DFT results

Formula	Space group	System	Functional	Remark	Result	experimental value
In₅AgSe₈	P4̄2m, #111	-	r2SCAN+rVV10	-	lattice contribution to the thermal conductivity at 300 K, maximized over direction (Boltzmann equation, r2SCAN functional) 2.34 W m⁻¹ K⁻¹	-
CuIr	P4/nmm, #129	-	DFT (r2SCAN)	-	shear modulus 112 GPa; E 290 GPa	-
Hf₃SiN	Cmcm, #63	-	r2SCAN, intrinsic part, bands filled at 300 K	-	collinear spin Hall conductivity from r2SCAN with spins parallel to the spin current 138 ħ/e S/cm; spin Hall conductivity (r2SCAN) -591 ħ/e S/cm	-
monoclinic NiNaO₂	-	-	r2SCANh	-	max. atomic moment 0.90 μB; μ0M 0.00 T; energy change from FM to the most stable non-FM ordering -2 meV per magnetic atom	ordered moment = 1 μB (monoclinic Jahn-Teller distorted layered structure, powder, for Ni, neutron diffraction)
CdGa2GeAs4	I-42m	-	r2SCAN+rVV10	-	density 5.47 g/cc; ΔE vs. competing phases 12 meV per atom; cohesive energy per atom 3.24 eV/atom	-
Ho₂TeSe₂	Fddd, #70	temperature: 300	hybrid DFT (HSE06)	-	phonon thermal conductivity along c at 300 K from Boltzmann transport calculations with the HSE06 hybrid functional 2.19 W m⁻¹ K⁻¹	-
ZnY₂S₄	Pnma, #62	-	hybrid DFT (HSE06)	-	calculated direct gap Eg^dir 3.38 eV	-
SnIn₂ZnO₆	R3, #146	-	hybrid DFT (HSE06)	-	lattice thermal conductivity (LTC) along the highest-LTC direction, HSE06-BTE, 300 K 6.42 W m⁻¹ K⁻¹	-
GaBa₃N₃	P6₃/m, #176	temperature: 900, bands: hse06, doping: 19	Boltzmann transport at a constant relaxation time (r2SCAN's bands fitted to HSE06's, with spin-orbit coupling)	-	S (p = 10¹⁹ cm⁻³, T = 900 K, constant τ) 566 μV K⁻¹; transport effective mass at a hole density of 10¹⁹ cm⁻³ and 900 K 1.78 m_0; Nv*K* for 10¹⁹ holes/cm³ at T = 900 K 1.9; p-type power factor maximised over carrier concentration at 900 K for a 10 fs scattering time 46.4 μW/(cm K²); (S²σ)_max for hole doping along the highest-PF axis (CRTA, τ = 10 fs, T = 900 K) 118.8 μW/(cm K²); p-type power factor anisotropy at 900 K (best-axis peak over worst-axis value at the same doping) 10.4	-
Cu₃Ti₃O	Fd3̄m, #227	-	DFT (r2SCAN)	-	formation energy -0.92 eV/atom	-
AgNdOS	P4/nmm, #129	-	DFT (r2SCAN)	the doped crystal may be unstable	λ (r2SCAN, electron doping of 0.05 e/atom) 0.78; α²F-weighted log-average phonon energy from r2SCAN with 0.05 excess electrons per atom 9.4 meV; r2SCAN superconducting transition temperature from anisotropic theory with 0.05 added electrons per atom 5.0 K; r2SCAN superconducting transition temperature at a doping of 0.05 electrons per atom 4.7 K	-
Mn3(BO3)2	Pnnm	-	DFT (r2SCAN)	-	total magnetic moment per atom 0.00 μB per atom	-